Computed values

1. SmTiO2N (No. 4): r2SCAN formation energy -2.98 eV/atom
2. ordered Cd0.0625Zn0.9375 (No. 187): r2SCAN formation energy 0.03 eV/atom
3. SrMg2N2 (No. 164): HSE06 theoretical band gap 2.97 eV
4. FeGa(AsO4)2 (No. 12): r2SCAN+U theoretical band gap 2.46 eV
5. MoRu7 (P-6m2): r2SCAN shear modulus 196 GPa, Young's modulus 490 GPa
6. KHf2N3 (I4/mmm): PBEsol density 8.03 g/cm³, energy above competing phases 31 meV/atom
7. Mn4Fe10Si4Bi5 (No. 65): r2SCAN mean surface energy of the equilibrium shape 0.62 J/m², share of the equilibrium shape on its main form of face 39 %, flatness of the equilibrium shape 1.13, elongation of the equilibrium shape 1.67, sphericity of the equilibrium shape 0.84, formation energy of a 5 nm particle 0.188 eV per atom
8. rock-salt strontium monoselenide (No. 225): HSE06 theoretical band gap 3.07 eV [observed: band gap = 3.81 eV (single crystal, optical spectra)]
9. Na2ZnNiO4 (P2/c), ion: O, by: vacancy, directions: 1: a learned potential (on structures that it relaxed and DFT didn't) migration barrier for O by vacancies along the easiest path, by a learned potential 1.61 eV
10. Bi4S3F6 (I-43d): HSE06 theoretical least direct gap 1.68 eV
11. half-Heusler ZrNiGe (F-43m): rev-vdW-DF2 formation energy -0.81 eV/atom
12. AlV(P2O7)2 (No. 4): PBE0 theoretical least direct gap 3.06 eV, density 2.89 g/cm³, energy above competing phases 43 meV/atom